Simulation summary

## tetragonal Zr-Ag-Al compound Zr$_{2}$AgAl (P4/mmm), +1.5% uniaxial strain along [110]
HSE06 results
average volume per atom: 19.5 A^3/atom

## rhombohedral sodium yttrium indium chloride (NaYIn$_{2}$Cl$_{6}$) (R3)
PET-MAD-S 1.6 (machine-learned potential) results
average volume per atom: 29.9 A^3/atom

## AlInGaBAs4 (Pm)
vdW-DF2 results
average volume per atom: 24.1 A^3/atom

## triclinic Br$_{4}$Cl$_{2}$InLiNa$_{2}$ (P1)
PET-MAD-S 1.6 (machine-learned potential) results
average volume per atom: 27.9 A^3/atom

## Y4N2O3 (C2/m)
r2SCAN results
average volume per atom: 15.7 A^3/atom

## CrB-type yttrium monosilicide, -0.8% uniaxial strain along [100]
HSE06 results
average volume per atom: 21.4 A^3/atom

## infinite-layer SrCuO2 (P4/mmm), +1.5% uniaxial strain along [100]
mBEEF results
average volume per atom: 13.6 A^3/atom

## chalcopyrite silver indium sulfide, -3% biaxial strain in the (001) plane
LDA results
average volume per atom: 23.0 A^3/atom
measured: unstrained AgInS2 (I-42d): volume = 24.16 Å³/atom (diffraction)

## tetragonal Cu-Au-In compound Cu$_{2}$AuIn (P4/mmm)
HISS results
average volume per atom: 15.5 A^3/atom

## rhombohedral calcium aluminum tantalum oxide (Ca$_{2}$AlTaO$_{6}$) (R$\bar{3}$)
r2SCAN+D3(BJ)-ATM results
average volume per atom: 11.0 A^3/atom

## hexagonal Ti-Mo-Ru compound TiMo$_{3}$Ru$_{4}$ (P$\bar{6}$m2)
HSE06 results
average volume per atom: 14.3 A^3/atom

## rhombohedral Pd-Ni-Sn compound PdNi$_{2}$Sn$_{4}$ (R$\bar{3}$m), at 16 GPa
r2SCAN results
average volume per atom: 17.1 A^3/atom

## rhombohedral ordered Ga$_{0.5}$Al$_{0.5}$N (R$\bar{3}$m), at 3 GPa
r2SCAN results
average volume per atom: 8.7 A^3/atom

## monoclinic Mo-Pt compound MoPt$_{5}$ (P2/m)
PET-OMAD-S (machine-learned potential) results
average volume per atom: 15.0 A^3/atom

## cubic Sc-Mn-Fe compound ScMnFe$_{4}$ (F$\bar{4}$3m)
PBEsol results
average volume per atom: 12.5 A^3/atom

## orthorhombic BrClIRb$_{3}$ (Imm2)
r2SCAN results
average volume per atom: 42.8 A^3/atom

## Ba3SiO (Imma)
r2SCAN+rVV10 results
average volume per atom: 30.3 A^3/atom

## tetragonal Cu-Ni-Sn compound CuNiSn (P4$_{2}$/mmc)
PBEsol results
average volume per atom: 15.9 A^3/atom

## orthorhombic Cu$_{3}$Hf$_{3}$In$_{2}$Mg$_{3}$Zn (Imm2)
PET-MAD-S 1.6 (machine-learned potential) results
average volume per atom: 17.7 A^3/atom

## Ag2ScPd2 (C2/m)
HSE03 results
average volume per atom: 17.0 A^3/atom

## SnGeMo2O8 (Imm2)
PBEsol results
remark: not the ground state
average volume per atom: 11.1 A^3/atom

## hexagonal Zr-Au-Hg compound ZrAuHg$_{4}$ (P6/mmm)
r2SCAN+SOC results
average volume per atom: 20.7 A^3/atom

## tetragonal ordered Zn$_{0.25}$Hg$_{0.75}$S (I$\bar{4}$2m)
HSE06 results
average volume per atom: 24.3 A^3/atom

## rhombohedral indium aluminum antimonide (In$_{3}$Al$_{4}$Sb$_{7}$) (R3m)
PET-OMAD-S (machine-learned potential) results
average volume per atom: 31.4 A^3/atom

## TiRh5 (Cmmm), +2% uniaxial strain along [001]
r2SCAN-L results
average volume per atom: 14.3 A^3/atom

## orthorhombic rubidium silver oxide (RbAgO$_{2}$) (Cmcm)
MACE-MPA-0 (machine-learned potential) results
average volume per atom: 22.0 A^3/atom

## monoclinic CGeSi$_{2}$ (Cm)
LDA results
average volume per atom: 15.3 A^3/atom

## cubic sodium cadmium iridium hydride (NaCdIrH$_{6}$) (F$\bar{4}$3m)
PBEsol results
average volume per atom: 9.1 A^3/atom

## rhombohedral CGe$_{6}$Si (R3m), -0.5% uniaxial strain along [0001]
MACE-MPA-0 (machine-learned potential) results
average volume per atom: 20.1 A^3/atom

## rhombohedral yttrium orthoaluminate (YAlO$_{3}$) (R$\bar{3}$c)
r2SCAN results
average volume per atom: 10.1 A^3/atom
measured: YAlO3 (P63/mmc): volume = 12.34 Å³/atom (diffraction)

## tetragonal silver aluminum selenide (AgAlSe$_{2}$) (P$\bar{4}$m2)
r2SCAN0 results
average volume per atom: 24.4 A^3/atom
measured: AgAlSe2 (I-42d): volume = 23.83 Å³/atom (diffraction)

## monoclinic Al$_{5}$AsGaSb$_{5}$ (Cm)
HSE06 results
average volume per atom: 28.2 A^3/atom